Simulation summary

We ran r²SCAN on inverse trirutile WV2O6(001) (8.6-Å-thick slab) (remark: doubtful: it includes the strain energy of another functional's geometry) and found that its surface energy γ is 1.35 J/m². When Li5CaZn5Sn (Cm) is calculated with GGA-PBEsol, the heat of formation is -0.16 eV per atom. We ran PET-OMAD-S (machine-learned potential) on Ta2Nb7(010) (C2/m) (4.6-Å-thick slab) and found that its surface energy γ is 2.24 J/m². When a substitutional As impurity at the Te site (next to 3 Sb) in GeBi2Sb2Te7 (P-3m1) (1 of 21 replaced) is calculated with TPSS (remark: doubtful: it includes the strain energy of another functional's geometry), the substitution energy is 0.65 eV. When MgMn2Pd5 (I4/mmm) is calculated with GGA-PBEsol, the mean density of states in a window of roughly ±0.4 eV centred on EF is 0.480 states/eV per atom and the maximum local spin moment is 3.710 Bohr magnetons. We ran HISS on ScFe4As2(100) (P4_2/mnm) (10.4-Å-thick slab) and found that its calculated E_gap is 0.00 eV. We ran r²SCAN+D3(BJ) on a substitutional In impurity at the Ga site in GaAl5 (P-6m2) (1 of 4 replaced) and found that its mean density of states in a window of roughly ±0.4 eV centred on EF is 0.348 states/eV per atom. When Pt2Cu(100) (Cmcm) (7.5-Å-thick slab) is calculated with r²SCAN, the average nearest-neighbour interatomic distance is 2.615 Å, the film thickness measured between the outermost atomic centers is 5.623 Å and the separation of the closest pair of atoms is 2.597 Å. Measurements on TbCoO3 (Pnma) find a volume of 10.42 Å³/atom (diffraction). We ran GGA-PBEsol on orthorhombic perovskite terbium cobaltite and found that its atomic volume is 10.2 Å^3/atom. When Ti4NiPt (P4/mmm) is calculated with r²SCAN, the calculated E_gap is 0.00 eV. When a neutral S-on-Pb antisite (next to 6 Se) in Pb6SSe4Te (P1) (36-atom cell) is calculated with LDA, the calculated energy gap between occupied and unoccupied states is 0.036 eV. When a substitutional Mg impurity at the In site in LaNi2In (Pmma) (1 of 8 replaced) is calculated with r²SCAN, the lattice constant a is 5.264 Å, the unit-cell parameter b is 4.100 Å, the unit cell dimension c is 7.160 Å, the ⟨d⟩ from the doped site to its 4 NNs is 2.662 Å and the relative variation of the volume per atom is -0.210 %. When a neutral Ni-on-Au antisite in ScNi4Au (F-43m) (24-atom supercell, referenced to the pure elements) is calculated with GGA-PBEsol, the formation enthalpy is 1.04 eV. Measurements on undoped Cu2HgGeS4 (high-temperature orthorhombic, Pmn21) find a band gap of 1.6 eV. When a substitutional B impurity at the Ge site in stannite-type Cu2HgGeS4 (1 of 4 replaced) is calculated with r²SCAN+rVV10, the calculated largest eigenvalue gap in the neighborhood of the Fermi level is 0.558 eV and the calculated energy gap between occupied and unoccupied states is 0.000 eV. We ran HSE on Te substituting for Se (site 1 of 2) in Cd4SSe3 (Pmn21) (1 in 12) and found that its calculated largest eigenvalue gap in the neighborhood of the Fermi level is 1.658 eV and its calculated energy gap between occupied and unoccupied states is 1.658 eV. We ran HSE on Ba2SO5 (C2) (remark: doubtful: the cell and its end members may not have kept one structure) and found that its energy of mixing ΔE_mix (reference states: BaO3 and BaS3, both in space group Aea2) is -313.9 meV atom⁻¹. When a substitutional Sn impurity at the Ge site (site 2 of 2) in Ge2Si5 (I-4m2) (12.5% Sn doping) is calculated with TPSS, the calculated largest eigenvalue gap in the neighborhood of the Fermi level is 0.370 eV and the calculated energy gap between occupied and unoccupied states is 0.370 eV. We ran PET-OMat-S (machine-learned potential) on a substitutional Ga impurity at the Sn site (site 2 of 3) in Mg4Pd2Sn5 (P2/m) (1 of 15 replaced) and found that its substitution energy is 0.12 eV. We ran r²SCAN on the (100) surface of SrCo2Ga5 (Immm) (7.9 Å film) and found that its average nearest-neighbour interatomic distance is 2.443 Å, its film thickness measured between the outermost atomic centers is 6.255 Å and its separation of the closest pair of atoms is 2.252 Å. We ran HSE on Pd6SnSb2 (P-62m) and found that its calculated E_gap is 0.00 eV. We ran GGA-PBEsol on BaTaRhO6(11-20) (P312) (10.5-Å-thick slab) and found that its magnetization M is 0.00 μB per atom. We ran LDA on CrAlSe3 (P21/m) and found that its magnetization M is 0.60 μB per atom. We ran r²SCAN on Au2AsPO8 (P-4) and found that its polycrystalline transverse sound velocity is 2.510 km/s and its Debye temperature from elastic constants is 351.3 K. We ran AM05 on a neutral native Au interstitial in AuSbTe2 (Cmmm) (32-atom supercell, referenced to the pure elements) (remark: doubtful: it includes the strain energy of another functional's geometry) and found that its formation enthalpy is 0.82 eV. When CaPtSiGe2(100) (I4mm) (4.4-Å-thick slab) is calculated with r²SCAN+SOC (remark: doubtful: it includes the strain energy of another functional's geometry), the surface energy γ is 0.87 J/m². When Al2PAs (P-6m2) is calculated with r²SCAN+SOC, the mean density of states in a window of roughly ±0.4 eV centred on EF is 0.187 states/eV per atom. We ran mBEEF on a neutral B interstitial in MgRh3B (Pm-3m) (35-atom cell, from the pure elements) (remark: doubtful: it includes the strain energy of another functional's geometry) and found that its formation enthalpy is -0.52 eV. We ran r²SCAN on Ag2Cu3F8(110) (C2/m) (10.2-Å-thick slab) and found that its average nearest-neighbour interatomic distance is 1.953 Å, its film thickness measured between the outermost atomic centers is 8.531 Å and its separation of the closest pair of atoms is 1.834 Å. When the (11-20) surface of CoAuAgSn2 (P3m1) (8.7 Å film) is calculated with HSE, the calculated E_gap is 0.00 eV. When Si substituting for P (site 2 of 2) in Cu3P2O8 (R3) (1 in 4) is calculated with HSE (remark: not the ground state; doubtful), the calculated largest eigenvalue gap in the neighborhood of the Fermi level is 2.515 eV. When Sc4AlInN6 (Cmmm) is calculated with HSE (remark: doubtful: the cell and its end members may not have kept one structure), the energy of mixing ΔE_mix (reference states: Sc2InN3 and Sc2AlN3, both in space group I4/mmm) is 21.25 meV atom⁻¹. We ran r²SCAN on In2Au2Sn3 (I4mm) and found that its mean density of states in a window of roughly ±0.4 eV centred on EF is 0.389 states/eV per atom.